CrFe<sub>2</sub>Sr<sub>5</sub>O<sub>10</sub> (space group #42)
functional: r²SCAN
largest spin moment on one atom: 3.900 μB

Mo<sub>3</sub>TaAs<sub>4</sub> (space group #187), +2% uniaxial strain along [0001]
functional: GGA-PBE
lattice constant a: 6.697 Å
lattice constant c: 3.450 Å
density: 9.521 g/cm³
mean distance to the nearest neighbour: 2.586 Å
shortest distance from Ta to its first shell of neighbours: 2.613 Å
longest distance from Ta to its first shell of neighbours: 2.613 Å

Ni<sub>6</sub>MoTa (space group #187), at 2.5 GPa
functional: PET-OMat-S (machine-learned potential)
volume: 12 Å³ per atom

ordered Ba<sub>0.5</sub>Sr<sub>0.5</sub>MnO<sub>3</sub> (space group #225)
functional: r²SCAN
remark: not the ground state
largest spin moment on one atom: 2.850 μB

dicalcium germanide (Ca<sub>2</sub>Ge) (space group #225), +3% biaxial strain in the (001) plane
functional: GGA-PBE
energy relative to the unstrained cell: 14.23 meV/atom
mean in-plane stress, positive in tension: 2.406 GPa

niobium monoarsenide (NbAs) (space group #109), +2.4% biaxial strain in the (001) plane
functional: GGA-PBEsol
remark: without LO-TO splitting
highest zone-center phonon frequency: 256 cm⁻¹
experimental value: NbAs (I41md): highest zone-centre phonon = 268 cm⁻¹ (at room temperature, by Raman spectroscopy, on a single crystal)

vanadium(III) nitride (VN) (space group #225)
functional: r²SCAN
remark: without LO-TO splitting
highest zone-center phonon frequency: 381 cm⁻¹

MnK<sub>6</sub>O<sub>4</sub> (space group #186), spins alternating (0001) planes
functional: r²SCAN
largest spin moment on one atom: 3.865 μB
energy relative to the ferromagnetic start: -4.34 meV per Mn atom

SnHfSrBaO<sub>6</sub> (space group #129)
functional: r²SCAN
elastic constant C13: 88.48 GPa
elastic constant C33: 331.8 GPa
elastic constant C44: 95.69 GPa

ordered Hf<sub>0.5</sub>Zr<sub>0.5</sub>O<sub>2</sub> (space group #115)
functional: rev-vdW-DF2
energy relative to the Pmmn order: -0.644 meV/atom

L12 titanium trialuminide
functional: PET-MAD-S 1.6 (machine-learned potential)
shear modulus (Hill average): 66.60 GPa
Young's modulus (Hill average): 162.3 GPa
elastic constant C11: 166.6 GPa
elastic constant C12: 60.67 GPa
elastic constant C44: 77.64 GPa
Poisson's ratio (Hill average): 0.218
experimental value: TiAl3 (I4/mmm): Poisson's ratio = 0.18; TiAl3 (tI8, I4/mmm): shear modulus = 93 GPa (polycrystal, average of single-crystal constants); TiAl3 (I4/mmm): Young's modulus = 215 GPa

Zn<sub>2</sub>AsI (space group #187), at 0.5 GPa
functional: revPBE
volume: 24 Å³ per atom

Cd₂AsBr (space group R3m, rhombohedral)
functional: PBE+D3(BJ)
lowest optical phonon at the zone centre (negative if imaginary): 28.42 cm⁻¹

LiHgP (space group F-43m), +2% biaxial strain in the (111) plane
functional: GGA-PBE
remark: without LO-TO splitting
highest zone-center phonon frequency: 243 cm⁻¹

cubic Ba2BiTaO6 (space group Fm-3m)
functional: BLYP
volume: 17 Å³ per atom

InBAl<sub>2</sub>P<sub>4</sub> (space group #6)
functional: PET-OMat-S+D3(BJ) (machine-learned potential)
volume: 19 Å³ per atom

Al<sub>2</sub>YLaO<sub>6</sub> (space group #121)
functional: GGA-PBE
hole mass (harmonic mean over directions): 1.074 m_e

ordered Si<sub>0.5</sub>Sn<sub>0.5</sub> (space group #51)
functional: GGA-PBEsol
volume: 27 Å³ per atom

InGaAlP3 (space group P3m1), -2% biaxial strain in the (0001) plane
functional: GGA-PBEsol
theoretical smallest direct gap: 1.186 eV

WTaN<sub>2</sub> (space group #123), on the lattice of TaNbN2
functional: DFT-LDA
remark: doubtful
mean Fermi velocity: 6.301 10⁵ m/s

CSi3 (space group P-4m2)
functional: GGA-PBEsol
lattice constant a: 3.411 Å
lattice constant c: 5.002 Å
density: 2.747 g/cm³
mean distance to the nearest neighbour: 2.051 Å
shortest distance from Si to its first shell of neighbours: 1.977 Å
longest distance from Si to its first shell of neighbours: 2.272 Å

AlGa<sub>2</sub>Sb<sub>3</sub> (space group #156)
functional: BLYP
theoretical band gap: 0.0 eV

BiMnSbTe<sub>4</sub>, free-standing 2D crystal
functional: LAK
ionization potential: 4.5 eV

Ni<sub>5</sub>S<sub>8</sub> (space group #12)
functional: PET-OMat-S (machine-learned potential)
bulk modulus: 66 GPa